Calculated properties

| compound | symmetry | system | functional | remark | result | lab value |
|---|---|---|---|---|---|---|
| rutile SnO2 | P4_2/mnm, no. 136 | (110) biaxial strain, ε = -1.2% | HSEsol | - | calculated E_g 2.93 eV | unstrained SnO2 (rutile, P42/mnm): band gap 3.8 eV (powder, UV-vis-NIR diffuse reflectance) |
| B3 AlSb | - | - | DFT (PBE) | without LO-TO splitting | highest optical phonon frequency at Γ 305 cm-1 | highest zone-centre phonon 319 cm⁻¹ (infrared reststrahlen reflectivity) |
| RbAlO2 | Fd-3m, no. 227 | - | HSE06@PBE | - | calculated E_g 5.11 eV | - |
| K3NaCr2O8 | P-3m1 | +2% uniaxial strain along [0001] | DFT (LDA) | doubtful | directionally averaged hole effective mass (harmonic mean) 3.934 m0 | - |
| LuInGaAlO6 | Cm, no. 8 | - | DFT (PBE) | - | average volume per atom 11.9 Å³/atom | - |
| Co2PF | R-3m, no. 166 | - | PET-OMAD-S (machine-learned potential) | - | average volume per atom 10.0 Å³/atom | - |
| BaTiO2S | P4/mmm | - | DFT (PBEsol) | - | ΔE_f -2.45 eV per atom | - |
| ReTe2 | Pa-3 | -1.6% biaxial strain in the (110) plane | CHGNet 0.3.0 (machine-learned potential) | - | E_strained − E_unstrained 5.150 meV atom⁻¹; half-trace of the in-plane stress tensor (compression negative) -2.133 GPa | - |
| rutile TiO2 | - | - | GFN1-xTB (tight binding) | - | modulus of rigidity (Hill average) 87.84 GPa; E_Hill 219.3 GPa; energy relative to the P3121 phase -118.0 meV atom⁻¹; ν_VRH 0.248 | shear modulus 115 GPa (rutile), Young's modulus 283 GPa (rutile, ceramic), Poisson's ratio 0.276 (Hill average of measured elastic constants) |
| MgZn2O3 | P3m1, no. 156 | (0001) biaxial strain, ε = +0.75% | DFT (r2SCAN) | - | average volume per atom 11.9 Å³/atom | - |
| MnFeNi6 | Pmm2 | - | DFT (PBEsol) | - | ΔE_f -0.05 eV per atom | - |
| LiNa2CuSe2 | P-6m2, no. 187 | (0001) biaxial strain, ε = +1% | PW91 | - | E_strained − E_unstrained 1.362 meV atom⁻¹; half-trace of the in-plane stress tensor (compression negative) 1.026 GPa | - |